compound & space group & system & lab value & theory & remark & result \\
\hline
Ag4CuZn & C2/m & - & - & DFT-PBEsol & without LO-TO splitting & highest phonon wavenumber at q = 0 (without LO–TO splitting) 195 cm^-1 \\
rubidium hexafluorobromate & R-3m & under biaxial strain of -1.5% in the (10-10) plane & unstrained RbBrF6 (R-3): highest zone-centre phonon = 564 cm⁻¹ (powder, Raman spectroscopy at room temperature) & PET-OMat-S (machine-learned potential) & without LO-TO splitting & highest phonon wavenumber at q = 0 (without LO–TO splitting) 539 cm^-1 \\
Ti3WNi2 & P4/mmm & - & - & MACE-MPA-0 (machine-learned potential) & - & lowest optical phonon frequency at Γ (imaginary shown as negative) 74.78 cm^-1 \\
PbHgCu2S4 & I-42m & pressurized to 3 GPa & - & DFT-PBEsol & - & electronic DOS in a window of about ±0.2 eV centered on the Fermi energy 0.249 states/eV per atom \\
silicon tetrafluoride & I-43m & - & volume = 15.83 Å³/atom (diffraction) & PET-MAD-S 1.6+D3(BJ) (machine-learned potential) & - & volume 15.1 Å3/atom \\
Sn2Pb2SeS2Te & Pmmm & - & - & DFT-HSE06 & - & calculated E_gap 0.00 eV \\
Cu6SnTeSe4S4 & Imm2 & - & - & vdW-DF2 & - & calculated E_gap 0.00 eV \\
Mg5SSe4 & Immm & pressurized to 8 GPa & - & DFT-r2SCAN & without LO-TO splitting & highest phonon wavenumber at q = 0 (without LO–TO splitting) 354 cm^-1 \\